crystal; symmetry; case; functional; result; experiment
hexagonal WC; P-6m2; -; PET-MAD-S 1.6 (machine-learned potential); formation enthalpy -0.22 eV/atom; formation enthalpy -40.1 kJ/mol (at 298 K, by combustion calorimetry)
Ta; Im-3m; (001) surface, 16.4 Å film; PBE; density of electronic states g(E) within roughly 0.2 eV on either side of the Fermi level 1.119 states/eV per atom; -